compound  symmetry  system  theory  remark  result  expt.
CF2Y2  P-3m1, no. 164  -  SevenNet-0 (machine-learned potential)  -  elastic stiffness constant C44 56.26 GPa; Poisson's ratio ν_H in the Hill approximation 0.342; longitudinal wave velocity of the polycrystalline aggregate 6.022 km/s; polycrystalline shear wave velocity 2.954 km/s; Debye temperature from elastic constants 399.6 K  -
ZnTe  Pnma  -  rev-vdW-DF2  -  density 5.469 g/cm^3; mean nearest-neighbour distance 2.614 Å; a 8.978 Å; lattice constant b 4.274 Å; cell length c 6.108 Å; mean distance d_avg of the 3 nearest atoms from the Zn site 2.623 Å  ZnTe (zincblende, F-43m): density = 5.65 g/cm³ (300 K)
rutile-type O2Ta  -  -  hybrid DFT (HSE06)  -  mean density of states in a window of roughly ±0.2 eV centred on E_F 0.246 states/eV per atom  -
C14H14N4O6  P-1  +3% uniaxial strain along [100]  r2SCAN+D3(BJ)  doubtful: two programs disagree under rVV10  a 3.747 Å  C14H14N4O6 (P-1): a = 3.671, b = 7.603, c = 12.478 Å (single crystal, 100 K, single-crystal X-ray diffraction, on the paper's own axes)
C3H5NTe2  P-1  at 1 GPa  r2SCAN+D3(BJ)  -  atomic volume 13.8 Å3/atom  -
CdSSeSn  P6_3mc, no. 186  -  MS0  -  hole eff. mass (directional harmonic avg.) 0.626 m_e; median energy of optical excitations 3.859 eV  -
chalcopyrite CuInTe2  -  -  DFT (r2SCAN)  -  E_f -0.37 eV/atom  formation enthalpy = -107.1 kJ/mol
Ca3O6V2  R-3c, no. 167  -  MACE-MPA-0 (machine-learned potential)  -  frequency of the lowest Γ-point optical mode (negative values denote imaginary frequencies) -124.6 1/cm  -
BF2  P21/c  -  rev-vdW-DF2  -  atomic volume 13.0 Å3/atom  volume = 14.07 Å³/atom (diffraction)
AsC4Hf5  Immm, no. 71  -  DFT (PBEsol)  -  calculated band-gap energy 0.00 eV  -
Ni7Zr  P-6m2, no. 187  on the lattice of NbNi7  GAM  -  magnetic moment per atom 0.22 Bohr magnetons per atom  -
Zr6CuTe2  P-62m  -  DFT (PBEsol)  -  atomic volume 20.8 Å3/atom  -
C6H2B2Cl2O4  P-1  at 4 GPa  DFT (LDA)  -  atomic volume 10.1 Å3/atom  C6H2B2Cl2O4 (P-1) at ambient pressure: volume = 13.04 Å³/atom (100 K, diffraction)
BaCaFeO6Sr  P4_2/mmc, no. 131  -  hybrid DFT (HSE06)  doubtful: it includes the strain energy of another functional's geometry  ΔE vs. F-43m order -3.212 meV/atom  -
BiFTe  P6_3mc, no. 186  -  DFT (LDA)  without LO-TO splitting  maximum zone-center phonon frequency (no LO-TO splitting) 212 1/cm  -
ordered Mg0.75Hg0.25S0.25Se0.75  Pm, no. 6  -  PET-OMAD-S (machine-learned potential)  -  bulk modulus K 49 GPa  -
CdCl6Si  R-3, no. 148  -  MS2  -  atomic volume 22.3 Å3/atom  -
Cu4PtU  F-43m, no. 216  -  DFT (r2SCAN)  -  E_f -0.16 eV/atom  -
ordered Cd0.5Hg0.5S0.25Te0.75  P3m1, no. 156  -  DFT (PBEsol)  -  bulk modulus K 44 GPa  -
MgPd2SrZn  I-4m2, no. 119  -  hybrid DFT (HSE06)  -  calculated band-gap energy 0.00 eV  -
Ni2NpSi2  I4/mmm, no. 139  +2.25% biaxial strain in the (110) plane  DFT (r2SCAN)  -  calculated band-gap energy 0.00 eV  -
CrInO2  C2/m, no. 12  +1.5% biaxial strain in the (010) plane  PET-OMat-S (machine-learned potential)  -  atomic volume 13.7 Å3/atom  -
CTe2  P42/mnm  at 3 GPa  HSE12+SOC  -  calculated smallest direct gap 0.963 eV  -
CoMnV6  Cmmm, no. 65  +0.75% biaxial strain in the (010) plane  r2SCAN+rVV10  -  atomic volume 12.3 Å3/atom  -
AgCuHf2K2Te6  Amm2, no. 38  -  SevenNet-0 (machine-learned potential)  -  E_f -0.78 eV/atom  -
Au3Fe2Ir2Pt  Pmmm, no. 47  -0.8% biaxial strain in the (010) plane  DFT (PBEsol)  -  a 3.899 Å; lattice constant b 3.972 Å; cell length c 7.614 Å; density 18.05 g/cm^3; mean nearest-neighbour distance 2.712 Å; min. Au–1NN distance 2.711 Å  -
Al4CoNi2Ru  Amm2, no. 38  -  PET-OMat-S (machine-learned potential)  -  E_f -0.66 eV/atom  -
Fe3Co4Pd  Pm  -0.75% biaxial strain in the (001) plane  DFT (PBEsol)  -  atomic volume 11.4 Å3/atom  -
Ca5Cd  C2/m, no. 12  -  HSEsol  doubtful: it relaxed to a cell whose proportions differ from the given one's by over 8%  mean density of states in a window of roughly ±0.2 eV centred on E_F 0.770 states/eV per atom  -
Co2MnPt  Pmmm, no. 47  -  DFT (PBEsol)  not the ground state; doubtful  magnetocrystalline anisotropy energy (positive for an easy axis) -0.358 meV/atom; magnetocrystalline anisotropy constant K (K > 0 for an easy axis) -4.965 MJ/m³  -
MoCu12  Im-3  -  DFT (PBEsol)  -  mean density of states in a window of roughly ±0.4 eV centred on E_F 0.554 states/eV per atom  -
Li3O4Sb  P-43n, no. 218  -  DFT (LDA)  -  hole eff. mass (directional harmonic avg.) 1.561 m_e  -